DFT results

Calculations on the (001) surface of NbS2Cl2 (C2/m) with HSE06, with the vacuum from r2SCAN+rVV10 yield an ionization potential from the HSE06 hybrid functional of 6.11 eV and a depth of the HSE06 conduction band edge below the vacuum level at the most stable surface of 3.71 eV.
Calculations on the intermetallic Er4Pt3(10-11) surface (No. 166) with r2SCAN yield a specific surface energy of 1.20 J/m2.
Experimentally, K2CdO2 (Pbcn) has a volume of 19.20 Å³/atom (diffraction). With r2SCAN, we obtain for K2CdO2 (potassium cadmium oxide) (No. 60) a cell volume per atom of 19.1 Å3/atom.
With r2SCAN, we obtain for Ca3(CN2)S2 (No. 164) a cell volume per atom of 19.0 Å3/atom.
Calculations on the (01-12) surface of Er3Pt2 (P-3m1) with r2SCAN yield a specific surface energy of 1.26 J/m2.
With r2SCAN, we obtain for orthorhombic lithium magnesium nitride a net magnetization of 0.00 Bohr magnetons per atom.
With PBEsol rigid separation, we obtain for the MOS structure with WC gate, 2.6 nm HfO2 dielectric and 0.4 nm SiO2 interlayer (1 Y in the capping plane, 2 N in the O plane) a work of separation of 6.93 J/m2.
Calculations on a (001)-oriented surface of Pd4InSb3 (palladium indium antimonide) (No. 44) with r2SCAN+rVV10 yield a specific surface energy of 1.08 J/m2.
In experiments on YNbO4 (C2/c), the optical gap is 4.4 eV (at an unstated temperature, from Tauc plots of transmittance, on a single crystal). With r2SCAN, we obtain for yttrium niobate (YNbO4) (No. 141) a calculated minimum vertical gap between the valence and conduction bands of 4.61 eV.
Calculations on rubidium germanium iodide (RbGeI3) (No. 33) with HSE06 yield a calculated minimum vertical gap between the valence and conduction bands of 1.96 eV.
In the lab, CuFeS2 (I-42d) shows a density of 4.2 g/cm³. With r2SCAN+rVV10, we obtain for CuFeS2 (I-42d) a density of 4.29 g/cm3 and a cohesive energy of 4.33 eV per atom.
Calculations on BN: monolayer hexagonal BN with 2 O added, and 1 B and 2 N removed, structure 8e085f with PBEsol yield a ΔE vs. initial structure of -2.78 eV.
Calculations on the NV⁻ center in diamond with r2SCAN yield an inverse radiative decay rate of 22.9 ns and a permanent dipole moment change Δμz of 2.55 D.
Calculations on LuAcIr (I4/mmm) with r2SCAN yield a ΔEf of -0.65 eV per atom.
Calculations on a (01-11)-oriented surface of Zn2HfS4 (zinc hafnium sulfide) (No. 164) with r2SCAN+rVV10 yield a specific surface energy of 0.47 J/m2.
Calculations on intermetallic Pt2In5 (No. 63) with PBE yield a net magnetization of 0.00 Bohr magnetons per atom.